compound	symmetry	case	method	remark	result	experiment
cubic strontium hafnate	-	P = 6 GPa	rSCAN	-	mean electron mass 0.47 electron masses	-
Ga2Al2N3P	Pm	-	DFT-LDA	doubtful: the gap is so narrow that the bands may be crossed or inverted	computed smallest direct gap 0.043 eV	-
Pd3Ge2	P-6m2	-	PET-OMat-S (machine-learned potential)	-	elastic constant C11 157.7 GPa; elastic constant C12 151.7 GPa; elastic constant C13 104.4 GPa; elastic constant C33 171.5 GPa; elastic constant C44 -28.81 GPa	-
Ga3Te2S	P-3m1	P3m1 configuration, 17% heteroatomic pairs	DFT (r2SCAN)	doubtful: a label or description may not fit the structure that was computed	density of states within about 0.4 eV of the Fermi level 0.367 states/eV per atom; energy relative to the P-3m1 order with 33% unlike pairs -10.16 meV/atom	-
Mg3SeTe2	P3m1	-	hybrid DFT (HSE06)	-	computed smallest direct gap 2.647 eV	-
rutile germanium dioxide	P42/mnm	relaxed from the rutile structure	DFT (PBE)	-	density 5.937 g/cm³; mean distance to the nearest neighbour 1.901 Å; lattice constant a 4.486 Å; lattice constant c 2.908 Å; shortest distance from Ge to another atom 1.901 Å	density 6.239 g/cm³ (tetragonal, 298 K), a = 4.396 Å (298 K, X-ray powder diffraction)
ZrMoTe4	P-6m2	(0001) plane strained biaxially by +4.5%	rev-vdW-DF2	-	volume 29.6 Å³ per atom	-
PbIn2O4	Ama2	+0.75% shear strain between [001] and [010]	HSE06@PBE	-	computed smallest direct gap 3.648 eV	-
Heusler Rh2CuSn	Fm-3m	+3.6% biaxial strain in the (001) plane, other dimensions held	DFT-LDA	-	density of states within about 0.2 eV of the Fermi level 0.391 states/eV per atom; mean Fermi velocity 5.153 10⁵ m/s; energy relative to the unstrained cell 46.83 meV/atom; mean in-plane stress, positive in tension 13.72 GPa	-
MoP (molybdenum phosphide)	P63/mmc	(0001) plane strained biaxially by +2%	DFT-LDA	without LO-TO splitting	top optical phonon 457 cm⁻¹	unstrained MoP (P-6m2): highest zone-centre phonon 409 cm⁻¹ (single crystal, Raman at room temperature)
Al6PAs2Sb3	P3m1	-	DFT (r2SCAN)	-	lowest optical phonon at the zone centre (negative if imaginary) 38.91 cm⁻¹	-
cubic strontium titanate	-	-	rSCAN	-	computed smallest direct gap 2.631 eV	smallest direct gap 3.77 eV (cubic perovskite, single crystal, 300 K, spectroscopic ellipsometry)
Hf3ZrO8	P-4m2	+1.6% biaxial strain in the (110) plane, other dimensions held	DFT-LDA	-	energy relative to the unstrained cell 8.066 meV/atom; mean in-plane stress, positive in tension 7.760 GPa	-
Ti2W5	Fmmm	-	DFT (PBEsol)	-	longest distance from W to its first shell of neighbours 2.740 Å	-
Sr2PbSnO6	Fm-3m	-	mBJ	-	mean electron mass 0.17 electron masses	-
LaScIn6	P4/mmm	(001) plane strained biaxially by +2.4%	DFT (PBE)	doubtful	density of states within about 0.2 eV of the Fermi level 0.504 states/eV per atom	-